DFT results

[BLYP] U3Si (I4/mcm): magnetic moment per atom = 0.00 μB/atom
[HSE06] Ag₃CuS₂ (I4₁/amd): heat of formation = -0.16 eV/atom
[an optimally tuned hybrid with spin-orbit coupling] β-NaFeO2-type LiGaS₂, based on the r2SCAN crystal structure: theoretical smallest direct gap = 5.07 eV [experiment: band gap = 4.15 eV (orthorhombic Pna21, single crystal, optical absorption)]
[HSEsol] C40 CrSi₂: heat of formation = -0.19 eV/atom [experiment: formation enthalpy = -23.1 kcal/mol (298 K)]